DFT results

Measurements on TiSb2 (I4/mcm) find a volume of 21.51 Å³/atom (293 K, diffraction). r2SCAN+rVV10 predicts that titanium diantimonide (I4/mcm, No. 140) has a V/N of 21.4 Å3/atom.

r2SCAN predicts that Cs₂Cr₃Te₄ (C2/c, No. 15) (remark: the magnetic order is undecided) has a largest atom-resolved magnetic moment of 3.62 μB, a magnetisation μ0M of 0.00 T and a min(E_non-FM) − EFM of -44 meV per magnetic atom.

r2SCAN predicts that Zr4Mo3Re3Tc2 (R-3m) has a V/N of 17.6 Å3/atom.

Boltzmann equation in PET-MAD, on a structure that the potential relaxed and DFT didn't gives TiRuTe (F4̄3m, No. 216) (temperature: 300) a Tr(κL)/3 at 300 K (BTE, ML interatomic potential) of 18.61 W/(m·K), a κL along the highest-κL direction (BTE, MLIP, 300 K) of 18.61 W/(m·K), a lattice thermal conductivity along the least conductive direction at 300 K (BTE, machine-learned potential) of 18.61 W/(m·K), a ratio of maximum to minimum directional lattice thermal conductivity at 300 K from the Boltzmann transport equation with a machine learning interatomic potential of 1.00, a mean lattice contribution to the thermal conductivity at 300 K with all elements monoisotopic (Boltzmann equation, machine-learnt potential) of 19.80 W/(m·K) and a phonon ⟨Γ/ω⟩ at 300 K (MLIP, BTE) of 0.30 %.